At the r2SCAN0 level, chalcopyrite CdGeAs2 shows a ΘD of 285 K. Experimentally, it has a Debye temperature of 240.9 K (chalcopyrite, calorimetric, extrapolated to 0 K).

According to r2SCANh, B2 CoAl has a V/N of 11.6 A^3/atom.

According to PBE+D3, wurtzite CdSe (remark: the highest polar mode's) has a TO phonon wavenumber at the Brillouin zone centre of 168 1/cm. Experiment gives CdSe (P63mc) a zone-centre TO phonon of 171 cm⁻¹ (wurtzite, A1, Raman spectroscopy).

At the r2SCAN+rVV10 level, NdB6 (Pm-3m) shows a G (polycrystalline average) of 120 GPa, a polycrystalline Young's modulus E of 296 GPa, a ν_iso of 0.232, a single-crystal elastic constant C11 of 490 GPa, a single-crystal elastic constant C12 of 30.4 GPa and a single-crystal elastic constant C13 of 30.4 GPa. Measurements on it find a C11 of 469 GPa (single crystal, 200 K, ultrasonic) and a C12 of 73 GPa (single crystal, 200 K, ultrasonic).

At the B3LYP level, marcasite-type RuSb2 (Pnnm) shows a calculated band gap Eg of 0.95 eV. In the lab, it shows a band gap of 0.29 eV (marcasite, single crystal, electrical resistivity).

According to HSEsol, beta-Ag8SnSe6 (remark: it relaxed far from the starting structure) has a calculated minimum direct energy gap of 0.72 eV. Experiment gives it a band gap of 0.82 eV.

At the rVV10 level, C15 HoRh2 shows an E_form of -0.74 eV atom⁻¹.

At the rev-vdW-DF2 level, A15 Nb3Al (Pm-3n) shows a Nb spin moment of 0.00 μ_B.

According to HSE06+D3, hexagonal WC (P-6m2) has an E_form of -0.22 eV atom⁻¹. When it is measured, the formation enthalpy is -38.1 kJ/mol (hexagonal, 298 K, error above 10%).

At the DFT (LDA) level, ilmenite FeTiO3 shows a single-crystal elastic constant C33 of 301 GPa, a single-crystal elastic constant C44 of 66.1 GPa and a single-crystal elastic constant C66 of 81.5 GPa.

At the revPBE+D3 level, Magnéli phase W10O29 (remark: D3 may have made this false) shows an E_form of -2.01 eV atom⁻¹. Experiment gives it a formation enthalpy of -16200 kJ/mol for W20O58 (monoclinic).

At the MACE-MPA-0 (a learned potential that was trained on PBE), at its own relaxed structure and not DFT's level, δ-HfN shows a V/N of 11.7 A^3/atom. As measured, it has a volume of 11.53 Å³/atom (diffraction).